DFT results

## L12 ScPd3
DFT-LDA results
volume: 15 Å³ per atom
measured: volume 15.63 Å³/atom (diffraction)

## K5PS4Cl2 (Amm2)
revPBE results
remark: doubtful
hole mass (harmonic mean over directions): 2.632 m_e

## BaMgVO4 (No. 107)
DFT-LDA results
volume: 13 Å³ per atom

## WC-type NbN (P-6m2), -1.6% biaxial strain in the (10-10) plane
DFT (PBE) results
lattice constant c: 2.835 Å
density: 8.309 g/cm³
mean distance to the nearest neighbour: 2.210 Å
shortest distance from Nb to its first shell of neighbours: 2.210 Å
longest distance from Nb to its first shell of neighbours: 2.228 Å
strain normal to the (10-10) plane: 0.968 %
measured: unstrained NbN (WC type, P-6m2): a = 2.95, c = 2.772 Å (N-deficient, NbN0.80-NbN0.90); unstrained NbN (cubic, Fm-3m): density 8.47 g/cm³ (298 K)

## Bi2FeAlO6 (R3), +2% uniaxial strain along [0001]
PW91 results
remark: doubtful
hole mass (harmonic mean over directions): 4.809 m_e

## GaB2N2Sb (No. 8)
rVV10 results
lattice constant a: 6.865 Å
lattice constant b: 7.567 Å
lattice constant c: 4.965 Å
density: 3.441 g/cm³
mean distance to the nearest neighbour: 1.596 Å
β of the conventional cell: 115.5 °

## HfSiO4 (hafnium silicate) (No. 187), -4.5% biaxial strain parallel to (0001), zero out-of-plane strain
HSE06@PBE results
calculated band gap: 6.3 eV
measured: unstrained HfSiO4 (amorphous): band gap 6.0 eV

## C (carbon) (No. 227), (111) in-plane biaxial strain of -1.5%
AIREBO (force field) results
energy relative to the unstrained cell: 11.71 meV/atom
mean in-plane stress, positive in tension: -23.16 GPa

## L21 CrCo2Ge, under 8 GPa pressure
DFT-LDA results
magnetic moment: 1.0 μB per atom

## W3Mo3Co7 (No. 160), +1% uniaxial strain parallel to [0001]
DFT (PBEsol) results
lattice constant a: 4.677 Å
lattice constant c: 25.54 Å
density: 12.89 g/cm³
mean distance to the nearest neighbour: 2.468 Å
shortest distance from Mo to its first shell of neighbours: 2.633 Å
longest distance from Mo to its first shell of neighbours: 3.000 Å

## YZnIn (No. 74), -3% uniaxial strain parallel to [010]
revPBE results
density of states within about 0.2 eV of the Fermi level: 0.855 states/eV per atom
energy relative to the unstrained cell: 6.128 meV/atom
uniaxial stress, positive in tension: -2.991 GPa

## GaS (gallium(II) sulfide) (No. 166), +2.4% biaxial strain parallel to (0001), zero out-of-plane strain
PBE+D3(BJ) results
mean distance to the nearest neighbour: 2.383 Å
shortest distance from Ga to its first shell of neighbours: 2.383 Å
longest distance from Ga to its first shell of neighbours: 2.455 Å